DFT results

r2SCAN+rVV10 run on V2MoFe [No. 225] finished: mean density of states in a window of roughly ±0.2 eV centred on EF = 0.391 states/eV per atom
MS0 run on Y2GeC [No. 194] finished: mean density of states in a window of roughly ±0.2 eV centred on EF = 0.184 states/eV per atom
SOGGA run on Zr3Ir [No. 223] finished: mean density of states in a window of roughly ±0.2 eV centred on EF = 1.225 states/eV per atom
r2SCAN+D3(BJ) run on Zr3Se5Te [No. 146], -4.5% biaxial strain in the (0001) plane, other dimensions held finished: mean density of states in a window of roughly ±0.2 eV centred on EF = 0.109 states/eV per atom, strain energy per atom = 48.11 meV atom⁻¹, half-trace of the in-plane stress tensor (compression negative) = -6.782 GPa
GGA-PBEsol run on Ni3Co [No. 194], +2.4% biaxial strain in the (0001) plane finished: mean density of states in a window of roughly ±0.2 eV centred on EF = 1.608 states/eV per atom, degree of spin polarisation around EF = -80.20 %, largest local spin magnetic moment μ_spin = 1.761 Bohr magnetons, strain energy per atom = 15.47 meV atom⁻¹, half-trace of the in-plane stress tensor (compression negative) = 9.084 GPa [experimental value: unstrained Ni3Co (alloy, Fm-3m): ordered moment = 1.9 μB (for Co, neutron diffuse scattering)]
AM05 run on Sr2LaWO6 [No. 12], +1% biaxial strain in the (001) plane finished: mean density of states in a window of roughly ±0.2 eV centred on EF = 0.418 states/eV per atom
r²SCAN run on VRe7 [No. 123] finished: mean density of states in a window of roughly ±0.2 eV centred on EF = 0.815 states/eV per atom, GH = 146.7 GPa, E_VRH = 387.9 GPa, C11 = 577.9 GPa, C12 = 217.2 GPa, C13 = 299.5 GPa
WC run on Mg2Al6N [No. 225] finished: mean density of states in a window of roughly ±0.2 eV centred on EF = 0.506 states/eV per atom
vdW-DF3-opt2 run on TiPdGe [P-62m], +0.8% uniaxial strain along [0001] finished: mean density of states in a window of roughly ±0.2 eV centred on EF = 0.533 states/eV per atom, strain energy per atom = 0.371 meV atom⁻¹, uniaxial normal stress (compression negative) = 0.743 GPa
optB86b-vdW run on GeC [No. 115], on the lattice of SiC finished: mean density of states in a window of roughly ±0.2 eV centred on EF = 0.299 states/eV per atom
r²SCAN run on Ti2MnRh2NiGa2 [No. 115] finished: mean density of states in a window of roughly ±0.2 eV centred on EF = 0.379 states/eV per atom, GH = 88.31 GPa, E_VRH = 231.8 GPa, C11 = 339.9 GPa, C12 = 113.8 GPa, C13 = 166.0 GPa
vdW-DF-C09 run on Ba3NbO5 [No. 71] finished: mean density of states in a window of roughly ±0.2 eV centred on EF = 0.449 states/eV per atom
r²SCAN run on Mo2WN [No. 194] finished: mean density of states in a window of roughly ±0.2 eV centred on EF = 0.648 states/eV per atom
BEEF-vdW run on BiVSe4 [No. 12] finished: mean density of states in a window of roughly ±0.2 eV centred on EF = 0.636 states/eV per atom, degree of spin polarisation around EF = 43.07 %, largest local spin magnetic moment μ_spin = 0.922 Bohr magnetons
r²SCAN run on Nb3Al [No. 123] finished: mean density of states in a window of roughly ±0.2 eV centred on EF = 0.641 states/eV per atom
SCAN run on MoAs2 [No. 36], +2% biaxial strain in the (001) plane, other dimensions held finished: mean density of states in a window of roughly ±0.2 eV centred on EF = 0.181 states/eV per atom
LDA run on Hf2PdSi2 [No. 12] finished: mean density of states in a window of roughly ±0.2 eV centred on EF = 0.405 states/eV per atom
optB86b-vdW run on Sn3Si6C [No. 44] finished: mean density of states in a window of roughly ±0.2 eV centred on EF = 0.126 states/eV per atom
r²SCAN run on eta-AuSn4 [Ccce] finished: mean density of states in a window of roughly ±0.2 eV centred on EF = 0.405 states/eV per atom
LDA run on ordered Al0.5Ga0.5 [No. 166] finished: mean density of states in a window of roughly ±0.2 eV centred on EF = 0.396 states/eV per atom, mean Fermi velocity ⟨vF⟩ = 14.12 10⁵ m/s
GGA-PBEsol run on ordered Hf0.8Zr0.2Ag [No. 123] (remark: doubtful) finished: mean density of states in a window of roughly ±0.2 eV centred on EF = 0.952 states/eV per atom
SG4 run on TiNi6P [No. 123] finished: mean density of states in a window of roughly ±0.2 eV centred on EF = 0.540 states/eV per atom
LDA run on BaAgSi6 [P4/mmm], on the lattice of BaAgGa6 finished: mean density of states in a window of roughly ±0.2 eV centred on EF = 0.444 states/eV per atom
HSE06 run on PtSi [No. 194] finished: mean density of states in a window of roughly ±0.2 eV centred on EF = 0.266 states/eV per atom, mean Fermi velocity ⟨vF⟩ = 12.03 10⁵ m/s
v2-sregTM run on Ti5Al [No. 65], +0.8% biaxial strain in the (001) plane (remark: doubtful: the average over energy may be far from the value at the Fermi level itself, and can even change the other way) finished: mean density of states in a window of roughly ±0.2 eV centred on EF = 1.256 states/eV per atom
r²SCAN run on PuNi5 [No. 191] (remark: doubtful: the run may have ended in a false, metastable or unconverged electronic or spin state) finished: mean density of states in a window of roughly ±0.2 eV centred on EF = 1.147 states/eV per atom, degree of spin polarisation around EF = 7.61 %, largest local spin magnetic moment μ_spin = 4.482 Bohr magnetons
GGA-PBEsol run on NiMg3 [No. 221] finished: mean density of states in a window of roughly ±0.2 eV centred on EF = 0.426 states/eV per atom, mean Fermi velocity ⟨vF⟩ = 7.444 10⁵ m/s, GH = 31.49 GPa, E_VRH = 80.63 GPa, C11 = 78.50 GPa, C12 = 52.45 GPa
rMS-RPBEl run on PbSiGe2 [No. 25], +1.5% biaxial strain in the (001) plane finished: mean density of states in a window of roughly ±0.2 eV centred on EF = 0.083 states/eV per atom
MS-B86bl run on Ir2Al3 [No. 194], at 6 GPa finished: mean density of states in a window of roughly ±0.2 eV centred on EF = 0.349 states/eV per atom
GGA-PBEsol run on Mg2Co2Ga3 [No. 12], +2% biaxial strain in the (001) plane finished: mean density of states in a window of roughly ±0.2 eV centred on EF = 0.602 states/eV per atom, strain energy per atom = 4.154 meV atom⁻¹, half-trace of the in-plane stress tensor (compression negative) = 2.174 GPa
PBEsol+D3(BJ) run on Cu3AsS4 [No. 215] finished: mean density of states in a window of roughly ±0.2 eV centred on EF = 0.320 states/eV per atom
TM run on PtAl3 [P63/mmc] (remark: doubtful) finished: mean density of states in a window of roughly ±0.2 eV centred on EF = 0.419 states/eV per atom